| Compound | Symmetry | Case | experiment | Theory | Remark | Calculated band gap Eg [eV] |
|---|---|---|---|---|---|---|
| gray Se | - | uniaxial [0001] strain of +2% | unstrained Se (trigonal, P3121): band gap = 1.87 eV | HSE06+D3(BJ) | - | 1.3 |
| SrLaZn2Si2 | P-3m1 | - | - | HSE06 hybrid DFT | - | 0.0 |
| Mg4VPAs6 | #8 | - | - | r2SCAN meta-GGA | doubtful: the gap is so narrow that the bands may be crossed or inverted | 0.0 |
| LuScB2O6 | #148 | +1% [0001] uniaxial strain, lateral dimensions fixed | - | CAM-B3LYP | - | 9.9 |
| IrRh | I41/amd | - | - | HSE06 hybrid DFT | - | 0.0 |
| Cs2GeCl5I | #107 | -0.75% biaxial strain parallel to (110) | - | HISS | - | 2.5 |
| zircon-type LuVO4 | - | - | band gap = 3.87 eV (luminescence excitation spectra) | DFT (PBEsol) | - | 2.9 |
| Cd5S3SeTe | #160 | - | - | r2SCAN+D3(BJ)-ATM | - | 0.3 |